DFT results

crystal & symmetry & system & method & remark & result & observed \\
\hline
GaBaK & No. 63 & - & DFT-r2SCAN & - & spectral width of the hyperbolic region 0.00 eV; chroma 15; CIE L* 69; a* value 2; CIELAB yellow-blue coordinate b* 15; minimum principal-axis plasma energy ħω_p,min 1.78 eV & - \\
ordered Mg0.5Zn0.5S (110) surface & No. 33 & - & DFT-r2SCAN & - & surface energy γ 0.54 J m-2 & - \\
Mo3InCd2Se8 & No. 166 & - & DFT-r2SCAN & - & highest magnetic moment on any atom 2.17 μ_B; magnetization 0.00 T; min(E_non-FM) − EFM -41 meV per magnetic atom & - \\
Pd6SnBi2 & I4mm & - & r²SCAN+rVV10 & - & heat of formation -0.36 eV per atom & - \\
SnTe5 & No. 10 & - & r²SCAN+rVV10 & - & heat of formation -0.06 eV per atom & - \\
Ca2Ta2O7 & Fd-3m & (211) surface & DFT-r2SCAN & - & surface energy γ 1.95 J m-2 & - \\
HfSiSe & No. 129 & - & the Boltzmann equation for a metal (r²SCAN, scaled by Ziman's formula, with PBEsol's spin-orbit correction) & - & phonon-limited resistivity at 77 K from the Ziman formula (r2SCAN, including any spin-orbit correction) 2.21 μΩ·cm & - \\
MoTeS & P-3m1 & - & r²SCAN+D4 & - & net magnetization 0.00 μ_B/atom & - \\
V2SiO5 (011) surface & No. 2 & - & DFT-r2SCAN & - & surface energy γ 1.34 J m-2 & - \\
W2SbAs3O12 & No. 6 & temperature: 900, bands: hse06, carriers: electrons, doping: 19 & AMSET without the carriers' screening of phonons (r²SCAN's bands fitted to HSE06's, without spin-orbit coupling) & - & AMSET-predicted Seebeck coefficient α at 900 K for 10¹⁹ cm⁻³ electron doping -516 μV K⁻¹; n-type PF_max at 900 K calculated with AMSET 4.7 μW/(cm K²); n-type PF_max at 900 K (AMSET, best axis) 8.7 μW/(cm K²); AMSET n-type PF_best/PF_worst at 900 K and the optimal doping for the best axis 671.9; peak dimensionless figure of merit for electron carriers at 900 K with an assumed phonon thermal conductivity κph 0.32 & - \\
L12 YPt3 & Pm-3m & - & DFT-r2SCAN & - & heat of formation -1.07 eV per atom & formation enthalpy = -347.6 kJ/mol (direct synthesis calorimetry) \\
CdAgTlTe3 & No. 8 & - & DFT-r2SCAN & - & average volume per atom 35.3 A^3/atom & - \\
MgCN2 & No. 166 & - & DFT-r2SCAN & - & κL along a at 300 K (BTE, r2SCAN) 23.76 W/m·K; κ_lat,b (300 K, BTE, r2SCAN) 23.76 W/m·K; lattice thermal conductivity along the c axis at 300 K (BTE, r2SCAN) 28.91 W/m·K; phonon MFP at 50% of cumulative κL at 300 K from the Boltzmann transport equation with r2SCAN 23.3 nm; r2SCAN-BTE orientationally averaged lattice thermal conductivity at 300 K in the isotopically pure limit 26.41 W/m·K; four-phonon (4ph) share of scattering among the phonons responsible for heat transport at 300 K from the Peierls–Boltzmann equation in r2SCAN 25.3 % & - \\
CaFe2O4-type Dy2BaS4 & - & - & DFT-HSE06 & 4f levels left out & calculated smallest direct gap 2.62 eV; calculated band gap with SOC 2.59 eV & - \\
Pt3Pr4Te & No. 194 & - & r²SCAN+rVV10 & - & bulk modulus B0 79 GPa & - \\
Hf(SO4)2 & Pnma & - & DFT-r2SCAN & - & calculated density 4.82 g/cc; energy above the lowest-energy combination of other phases -108 meV/atom; cohesive energy (E_coh) 5.24 eV per atom & - \\